{"formula": "Ti3Ag2", "sg": "I4/mmm, No. 139", "xc": "optB86b-vdW", "volume [Å³/atom]": 16.7}
{"formula": "Ba3SrPo4", "sg": "Pm-3m", "xc": "r2SCAN", "volume [Å³/atom]": 45.2}
{"formula": "LaGa2", "sg": "P6/mmm, No. 191", "xc": "LDA", "volume [Å³/atom]": 22.5, "experiment": "volume = 23.79 Å³/atom (diffraction)"}
{"formula": "Ga2ScAl3N4P2", "sg": "Cm, No. 8", "xc": "MACE-MPA-0 (machine-learned potential)", "volume [Å³/atom]": 14.7}
{"formula": "IrNi3Ag6Al2", "sg": "P3m1, No. 156", "xc": "PET-OMat-S (machine-learned potential)", "volume [Å³/atom]": 15.2}
{"formula": "ZnGa2SnO6", "sg": "R3", "xc": "PBEsol", "volume [Å³/atom]": 10.5}
{"formula": "CoVAl", "sg": "I4mm, No. 107", "xc": "MACE-MPA-0 (machine-learned potential)", "volume [Å³/atom]": 12.4}
{"formula": "KSbBr4", "sg": "C2/m, No. 12", "xc": "HSE06+D3(BJ)", "volume [Å³/atom]": 33.3}
{"formula": "SrTiNiAs2", "sg": "I-4m2", "xc": "LDA", "volume [Å³/atom]": 18.9}
{"formula": "Pb4STe3", "sg": "R3m, No. 160", "xc": "PBEsol", "volume [Å³/atom]": 32.4}
{"formula": "TaMo2N3", "sg": "R32, No. 155", "xc": "PET-MAD-S 1.6 (machine-learned potential)", "volume [Å³/atom]": 10.3}
{"formula": "Ba2Mn2Rh2As3P", "sg": "C2, No. 5", "case": "pressure: 4.5 GPa", "xc": "PBEsol", "volume [Å³/atom]": 18.9}
{"formula": "Ti3Ru2Ga3", "sg": "P-62m, No. 189", "xc": "optPBE-vdW", "volume [Å³/atom]": 16.0}
{"formula": "La3Pt2AuIn3", "sg": "P-62m, No. 189", "xc": "SevenNet-l3i5 (machine-learned potential)", "volume [Å³/atom]": 24.8}
{"formula": "TiSiC2", "sg": "Pmc21, No. 26", "xc": "r2SCAN50", "volume [Å³/atom]": 11.1}
{"formula": "Ag4TeO4S", "sg": "P213", "case": "at 10 GPa", "xc": "r2SCAN", "volume [Å³/atom]": 14.6}